MACE-MPA-0 (machine-learned potential) gives rhombohedral CFeO₃ (R3̄c) (5 GPa) a volume of 9.7 Å³ per atom. When CFeO3 (R-3c) at ambient pressure is measured, the volume is 9.75 Å³/atom (diffraction). DFT-PBEsol predicts that rhombohedral AlH₆Li₃ (R3̄) (under uniaxial strain of +3% in the [0001] direction) has a volume of 8.7 Å³ per atom. Experimentally, unstrained AlH6Li3 (R-3) has a volume of 8.94 Å³/atom (diffraction). MACE-MPA-0 (machine-learned potential) predicts that GaY2N3 (P3m1) has a volume of 16.3 Å³ per atom. SevenNet-l3i5 (machine-learned potential) gives AgCuIn4 (I422) (-1% biaxial strain in the (110) plane) a volume of 21.8 Å³ per atom.